Calculated properties

PBE0 gives Ca3Fe2Si3O12 in Ia-3d a local spin moment on Fe of 4.10 μ_B.
DFT (PBEsol) predicts that potassium trimolybdate in C2/c, #15 has a lattice constant a of 14.119 Å, a unit-cell edge length b of 8.005 Å, a lattice parameter c of 8.820 Å and a β angle of 98.91 deg.
B3LYP predicts that YbKSiS4 in P21, #4 has a formation enthalpy of -1.44 eV per atom.
OFR2 predicts that aluminum bromide in P21/c, #14 has a lattice constant a of 7.394 Å, a unit-cell edge length b of 6.972 Å, a lattice parameter c of 10.124 Å and a β angle of 96.67 deg.
PBEsol, Reuss's bound at 300 K, on the crystal relaxed again in that gives barium-I a compression modulus of 9 GPa. Experiment gives Ba (Im-3m) a bulk modulus of 9.3 GPa (quoted experiment).
vdW-DF2 gives EuPO4 in P21/c a lattice constant a of 6.570 Å, a unit-cell edge length b of 7.078 Å, a lattice parameter c of 8.275 Å and a β angle of 126.44 deg. Experimentally, it has b = 6.864 Å (powder X-ray diffraction, on the paper's own axes).
SCAN predicts that CsGeB3O7 in Pna21, #33 has a lattice constant a of 9.573 Å, a unit-cell edge length b of 9.792 Å and a lattice parameter c of 7.002 Å. In experiments on it, a = 9.542, b = 9.823, c = 7.009 Å (293 K, diffraction, on the paper's own axes).
vdW-DF3-opt2 gives Bi2Cs3I6Cl3 in P-3m1, #164 a lattice constant a of 8.207 Å and a lattice parameter c of 9.923 Å. In experiments on it, a = 8.244, c = 10.034 Å (trigonal layered <111> halide perovskite, 300 K, synchrotron powder XRD refinement).